HSE06@PBE run on ordered Sn₀.₂₅Si₀.₇₅O₂ in P3m1 finished: calculated Eg (direct) = 4.968 eV
HSE06@PBE run on BaCaW2O8 in I-4, -1.5% biaxial strain in the (001) plane, other dimensions held finished: calculated Eg (direct) = 6.141 eV
r2SCAN run on cubic PbHfO3 in Pm-3m, started as Pm-3m finished: calculated Eg (direct) = 2.882 eV [measured: PbHfO3 (perovskite, Pbam): band gap = 3.4 eV (optical measurement)]
HSE06@PBE run on wurtzite AlSb, -1.5% biaxial strain in the (0001) plane finished: calculated Eg (direct) = 1.821 eV [measured: unstrained AlSb (phase not stated): smallest direct gap = 2.3 eV (298 K, at zone centre)]
HSE06@PBE run on Al1 Ga5 N6 in P3m1 finished: calculated Eg (direct) = 3.204 eV
GW (G0W0 from PBE) run on Hg1 Se1 in P3₂21 finished: calculated Eg (direct) = 1.861 eV [measured: Hg1 Se1 (F-43m): band gap = 0.0 eV (zero-gap material)]
HSEsol run on In3GaN4 in P3m1 finished: calculated Eg (direct) = 0.805 eV
PBE run on Al3 O6 Y1 in C2/m, -0.75% biaxial strain in the (001) plane finished: calculated Eg (direct) = 4.558 eV